First-principles data

Cs₆Tl₂YTe₄F₂₃ (C2/m, #12) / HSE06 hybrid DFT / computed E_gap 3.6 eV
ScPt (P6₃/mmc, #194) / r2SCAN meta-GGA / computed E_gap 0.0 eV [observed: ScPt (CsCl type, Pm-3m): band gap = 0 eV (a metal, no gap)]
Ca₄PdSe₃ (R-3m, #166) / HSE06 hybrid DFT / computed E_gap 0.9 eV
Sc₁₇InTe₉S₁₈ (Imm2, #44) / HSEsol / computed E_gap 1.5 eV
Mg9Sb2Te6 (P-42m) / HSE06 hybrid DFT / computed E_gap 1.6 eV
Mg₉Sb₂AsN₃ (Cmmm, #65) / evGW0 / computed E_gap 2.0 eV
Ba31ScO31N (P4mm) / r2SCAN0 / computed E_gap 3.2 eV
SrCaBiTaO₆ (P2₁, #4) / HSE06 hybrid DFT / computed E_gap 4.7 eV
aluminum telluride (Cc, #9) / HSE06 hybrid DFT / computed E_gap 2.1 eV [observed: Al2Te3 (hexagonal, P63mc): band gap = 2.3 eV]
Zr₈C₅O₄ (P2₁/m, #11) / r2SCAN meta-GGA / computed E_gap 0.0 eV
Ti₄GaAs (P-6m2, #187) / r2SCAN meta-GGA / computed E_gap 0.0 eV
luzonite-type In₀.₇₅Ga₀.₂₅As (P-43m, #215) / HSE06 hybrid DFT / computed E_gap 0.5 eV [observed: In0.75Ga0.25As (alloy, F-43m): band gap = 0.57 eV (13 K, photoluminescence)]
LiGaSn2O6 (Pnn2) / DD-r2SCANH with spin-orbit coupling / computed E_gap 5.2 eV
CrNb2Mo2O14 (Cm) / HSE06 hybrid DFT / computed E_gap 2.9 eV
Ag16Cd7Mn2Sn7Te24S6I2 (Cm) / HSE06 hybrid DFT / computed E_gap 0.7 eV
Ba₂(O₂)₅ (C2/m, #12) / r2SCAN+rVV10 / computed E_gap 0.0 eV